La2CdMoO6 [R-3] | PBEsol | N(E) within ~0.2 eV of E_F 0.389 states/eV per atom | spin polarisation near the Fermi level 99.97 % | largest on-site spin moment 0.936 Bohr magnetons
RuRhNiAl3 [P4mm] | r2SCAN | N(E) within ~0.2 eV of E_F 0.261 states/eV per atom
CoAg3 [#25] | PW91 | N(E) within ~0.2 eV of E_F 0.954 states/eV per atom | avg. Fermi velocity v_F 2.644 10⁵ m/s | spin polarisation near the Fermi level -72.66 % | largest on-site spin moment 1.797 Bohr magnetons
CuBiF4 [#65], at a pressure of 12 GPa | PBEsol (remark: doubtful) | N(E) within ~0.2 eV of E_F 0.328 states/eV per atom
In [#225] | PBE | N(E) within ~0.2 eV of E_F 0.438 states/eV per atom | avg. Fermi velocity v_F 14.54 10⁵ m/s | total energy with respect to the body-centered cubic phase -14.61 meV per atom
Sc2CoSiP4 [P-6m2] | PBEsol | N(E) within ~0.2 eV of E_F 0.832 states/eV per atom
Sn2SiC [#8], constrained to the Ge2SiC lattice | r2SCAN+rVV10 (remark: doubtful) | N(E) within ~0.2 eV of E_F 0.290 states/eV per atom
ZrTi2N3 [#71], biaxial ε_∥ = +0.5%, (001) plane | r2SCAN | N(E) within ~0.2 eV of E_F 0.417 states/eV per atom | strain energy E_s 0.943 meV per atom | half-trace of the in-plane stress tensor (compression negative) 2.871 GPa
B2 RhAl, at a pressure of 10 GPa | PBEsol | N(E) within ~0.2 eV of E_F 0.239 states/eV per atom | avg. Fermi velocity v_F 6.123 10⁵ m/s | temperature of fusion (T_fus) 3105 K; vs lab value: RhAl (Pm-3m) at ambient pressure: melting point 2333 K (phase-diagram study by thermal analysis)
B2NSb [#156] | r2SCAN | N(E) within ~0.2 eV of E_F 0.204 states/eV per atom | avg. Fermi velocity v_F 4.029 10⁵ m/s
ThCu2Pb2 [#129] | LDA | N(E) within ~0.2 eV of E_F 0.340 states/eV per atom
Co2NiPt3 [P-3m1] | TPSS | N(E) within ~0.2 eV of E_F 1.264 states/eV per atom | spin polarisation near the Fermi level -78.53 % | largest on-site spin moment 2.039 Bohr magnetons
BaZrTe3 [P63/mmc] | PBEsol | N(E) within ~0.2 eV of E_F 0.410 states/eV per atom
Ni4AgCuSn2 [#166] | LDA | N(E) within ~0.2 eV of E_F 0.519 states/eV per atom
WTi3Si4 [Pmm2], +0.5% biaxial strain in the (001) plane | PBE | N(E) within ~0.2 eV of E_F 0.495 states/eV per atom | strain energy E_s 0.520 meV per atom | half-trace of the in-plane stress tensor (compression negative) 1.459 GPa
K4PCl [#166] | PW91 (remark: doubtful) | N(E) within ~0.2 eV of E_F 0.108 states/eV per atom
Ru6GaSn [P-6m2] | r2SCAN | N(E) within ~0.2 eV of E_F 0.914 states/eV per atom | spin polarisation near the Fermi level -15.50 % | largest on-site spin moment 0.748 Bohr magnetons
FeCoPtNi [Pmmm] | PBE | N(E) within ~0.2 eV of E_F 0.674 states/eV per atom | spin polarisation near the Fermi level -41.66 % | largest on-site spin moment 2.905 Bohr magnetons
MoSb2 [#58] | TPSS | N(E) within ~0.2 eV of E_F 0.784 states/eV per atom
ordered Ti0.5Zr0.5N [#123], at a pressure of 4 GPa | PBEsol+SOC | N(E) within ~0.2 eV of E_F 0.411 states/eV per atom | avg. Fermi velocity v_F 7.422 10⁵ m/s
CrTe2, sheet, +4% uniaxial strain in its plane, at right angles to a shortest lattice vector | PBE | N(E) within ~0.2 eV of E_F 0.574 states/eV per atom | spin polarisation near the Fermi level 61.86 % | largest on-site spin moment 2.940 Bohr magnetons
In3N2As [#119] | PBE | N(E) within ~0.2 eV of E_F 0.164 states/eV per atom | Hill shear modulus 27.67 GPa | Hill Young's modulus E_H 74.97 GPa | elastic stiffness c11 123.2 GPa | elastic stiffness c12 66.77 GPa | elastic stiffness c13 74.25 GPa
Ta2NbCN2 [#187] | optB88-vdW | N(E) within ~0.2 eV of E_F 0.392 states/eV per atom
CsCl-type AgMg | r2SCAN+D3(BJ) | N(E) within ~0.2 eV of E_F 0.260 states/eV per atom | avg. Fermi velocity v_F 13.83 10⁵ m/s